When TiH2 (Fm-3m) is measured, the formation enthalpy is -144.4 kJ/mol (powder, experimental value quoted from a compilation).
Task: estimate the r²SCAN result for delta-TiH2 (remark: doubtful: it includes the strain energy of another functional's geometry).
Answer: formation energy -0.54 eV per atom

Task: estimate the GGA-PBE result for an O_N center in Ti2CN [R-3m, #166] (x_O = 25%).
Answer: lattice constant a 3.033 Å, lattice constant c 14.95 Å, mean distance from the doped site to its 6 nearest neighbours 2.201 Å and change in volume per atom 0.473 %

Task: estimate the LDA result for the (11-20) surface of Ge5Si [P3m1, #156] (d_slab = 6.1 Å, hydrogen termination) (remark: doubtful: it includes the strain energy of another functional's geometry).
Answer: surface energy relative to the bulk and H2 molecules 0.134 J/m²

Task: estimate the r²SCAN result for ordered Zr0.75Ti0.25C [Pm-3m, #221].
Answer: lattice constant a 4.634 Å

Task: estimate the GGA-PBE result for the (11-20) surface of BeCdSeTe [P3m1, #156] (12.5 Å thick film).
Answer: ionization potential 5.47 eV

Task: estimate the r²SCAN result for the (10-10) surface of Hg2Na [P6/mmm, #191] (17.9 Å thick film) (remark: doubtful: it includes the strain energy of another functional's geometry).
Answer: surface energy 0.55 J/m²

Task: estimate the LDA result for Ge2Se3S [P1].
Answer: hole mass (harmonic mean over directions) 2.649 m_e

Task: estimate the SCAN result for AlMg4Sb [R-3m, #166] (remark: doubtful).
Answer: density of states within about 0.4 eV of the Fermi level 0.182 states/eV per atom